Computed values

DD-r2SCANH predicts that SiO2 [C2221] (strained +2.4% in shear between [100] and [010]) has a calculated E_g^dir of 10.57 eV. Experimentally, unstrained SiO2 (P42/mnm) has an optical gap of 8.75 eV (single crystal, 290 K, optical absorption threshold).

GW (G₀W₀@r2SCAN) gives Li2YAlSeS3 [Pm] a calculated E_g^dir of 3.176 eV.

vdW-DF-cx gives ZnCdP4 [Pc] (strained +3% in shear between [010] and [001]) a calculated E_g^dir of 1.673 eV.

TPSS predicts that K4AuCl3 [Pm-3m] has a calculated E_g^dir of 4.281 eV.

PBEsol0 gives GaTaO4 [Cmmm] a calculated E_g^dir of 4.244 eV.

MN12-SX gives AlPS4 [I-4] a calculated E_g^dir of 3.948 eV.

GLLB-SC predicts that SrMgZn2F8 [Cmmm] (+0.8% biaxial strain in the (001) plane) has a calculated E_g^dir of 8.882 eV.

RS-DDH predicts that YNbO4 [P21/c] has a calculated E_g^dir of 3.954 eV. Experimentally, YNbO4 (monoclinic fergusonite, C2/c) has a band gap of 4.55 eV (powder, UV-vis diffuse reflectance).

r2SCAN predicts that In2AlGaP2Sb2 [Cm] (-0.8% isotropic strain within the (010) plane) has a calculated E_g^dir of 0.821 eV.

OFR2 predicts that MgZnO2 [I41/amd] (on the lattice of MgNiO2) has a calculated E_g^dir of 3.649 eV. Experimentally, MgZnO2 (alloy, P63mc) has a band gap of 4.5 eV (film).

HSE06 gives Al2NP [Pmn21] (+2% isotropic strain within the (001) plane) a calculated E_g^dir of 1.048 eV.

PBEsol predicts that ScAlN2 [P-4m2] has a calculated E_g^dir of 2.858 eV.